CsMo$_2$Na$_3$O$_{20}$U$_4$ [P$\bar{1}$] by r²SCAN -> K/μ 1.82, longitudinal sound velocity 3.55 km/s, transverse sound velocity 2.00 km/s, average sound velocity 2.23 km/s, characteristic Debye temperature Θ 261 K, minimum lattice contribution to the thermal conductivity 0.65 W/m·K
Y2Pd3ZnGe4 [P-4m2] by r²SCAN (remark: metallic, and in good metals electrons carry most of the heat) -> K/μ 3.63, longitudinal sound velocity 4.50 km/s, transverse sound velocity 2.02 km/s, average sound velocity 2.28 km/s, characteristic Debye temperature Θ 258 K, minimum lattice contribution to the thermal conductivity 0.69 W/m·K
Y4Mg3Ga [P4/mmm] by r²SCAN (remark: metallic, and in good metals electrons carry most of the heat) -> K/μ 1.63, longitudinal sound velocity 4.77 km/s, transverse sound velocity 2.77 km/s, average sound velocity 3.07 km/s, characteristic Debye temperature Θ 307 K, minimum lattice contribution to the thermal conductivity 0.65 W/m·K
AgScSnS3 [Cmcm] by r²SCAN -> K/μ 1.95, longitudinal sound velocity 4.13 km/s, transverse sound velocity 2.28 km/s, average sound velocity 2.54 km/s, characteristic Debye temperature Θ 268 K, minimum lattice contribution to the thermal conductivity 0.61 W/m·K
Sc8CS4 [R-3m] by r²SCAN (remark: metallic, and in good metals electrons carry most of the heat) -> K/μ 1.60, longitudinal sound velocity 6.87 km/s, transverse sound velocity 4.01 km/s, average sound velocity 4.45 km/s, characteristic Debye temperature Θ 496 K, minimum lattice contribution to the thermal conductivity 1.2 W/m·K
Pt$_4$Y$_5$ [Pnma] by r²SCAN (remark: metallic, and in good metals electrons carry most of the heat) -> K/μ 5.13, longitudinal sound velocity 3.47 km/s, transverse sound velocity 1.37 km/s, average sound velocity 1.55 km/s, characteristic Debye temperature Θ 162 K, minimum lattice contribution to the thermal conductivity 0.43 W/m·K
KSn [I4$_1$/acd] by r²SCAN -> K/μ 1.58, longitudinal sound velocity 2.80 km/s, transverse sound velocity 1.64 km/s, average sound velocity 1.82 km/s, characteristic Debye temperature Θ 161 K, minimum lattice contribution to the thermal conductivity 0.30 W/m·K
AgY$_3$Zn$_8$ [R3m] by r²SCAN (remark: metallic, and in good metals electrons carry most of the heat) -> K/μ 2.47, longitudinal sound velocity 4.20 km/s, transverse sound velocity 2.15 km/s, average sound velocity 2.41 km/s, characteristic Debye temperature Θ 274 K, minimum lattice contribution to the thermal conductivity 0.69 W/m·K
CaAsN [P21/m] by r²SCAN (remark: metallic, and in good metals electrons carry most of the heat) -> K/μ 1.84, longitudinal sound velocity 5.46 km/s, transverse sound velocity 3.06 km/s, average sound velocity 3.41 km/s, characteristic Debye temperature Θ 385 K, minimum lattice contribution to the thermal conductivity 0.93 W/m·K
orthorhombic Ag$_8$S$_6$Si by r²SCAN -> K/μ 4.06, longitudinal sound velocity 3.32 km/s, transverse sound velocity 1.43 km/s, average sound velocity 1.61 km/s, characteristic Debye temperature Θ 178 K, minimum lattice contribution to the thermal conductivity 0.47 W/m·K [expt.: mean speed of sound = 1.487 km/s (polycrystal, 300 K, ultrasonic speeds of sound), Debye temperature = 164 K (from the speeds of sound, on a polycrystal)]
GaRh$_2$Sc$_2$ [Immm] by r²SCAN (remark: metallic, and in good metals electrons carry most of the heat) -> K/μ 3.55, longitudinal sound velocity 5.15 km/s, transverse sound velocity 2.33 km/s, average sound velocity 2.63 km/s, characteristic Debye temperature Θ 302 K, minimum lattice contribution to the thermal conductivity 0.81 W/m·K
C$_5$Ta$_5$Zr [C2/m] by r²SCAN (remark: metallic, and in good metals electrons carry most of the heat) -> K/μ 1.59, longitudinal sound velocity 6.35 km/s, transverse sound velocity 3.71 km/s, average sound velocity 4.11 km/s, characteristic Debye temperature Θ 532 K, minimum lattice contribution to the thermal conductivity 1.4 W/m·K
AgF$_6$MgPd [C2/c] by r²SCAN -> K/μ 3.04, longitudinal sound velocity 3.94 km/s, transverse sound velocity 1.88 km/s, average sound velocity 2.12 km/s, characteristic Debye temperature Θ 263 K, minimum lattice contribution to the thermal conductivity 0.74 W/m·K
stannite Cu2HgGeS4 [I-42m] by r²SCAN -> K/μ 2.64, longitudinal sound velocity 4.57 km/s, transverse sound velocity 2.30 km/s, average sound velocity 2.58 km/s, characteristic Debye temperature Θ 283 K, minimum lattice contribution to the thermal conductivity 0.69 W/m·K
CaPt$_2$Zn$_3$ [P6/mmm] by r²SCAN (remark: metallic, and in good metals electrons carry most of the heat) -> K/μ 3.15, longitudinal sound velocity 4.06 km/s, transverse sound velocity 1.92 km/s, average sound velocity 2.16 km/s, characteristic Debye temperature Θ 247 K, minimum lattice contribution to the thermal conductivity 0.65 W/m·K
Ba$_2$F$_4$MoO$_3$ [Cc] by r²SCAN -> K/μ 2.29, longitudinal sound velocity 4.39 km/s, transverse sound velocity 2.31 km/s, average sound velocity 2.58 km/s, characteristic Debye temperature Θ 307 K, minimum lattice contribution to the thermal conductivity 0.80 W/m·K